formula  symmetry  theory  average volume per atom [A^3/atom]  observed
Pb4CdTe2S3  Immm, orthorhombic  HSE  28.8  -
Fe2NiP  I-4, tetragonal  PET-OMat-S (machine-learned potential)  11.0  -
Zr2PtGe2  C2/m  PET-MAD-S 1.6 (machine-learned potential)  18.2  -
half-Heusler ErAuSn  F-43m  PET-OMat-S (machine-learned potential)  24.9  volume = 24.02 Å³/atom (diffraction)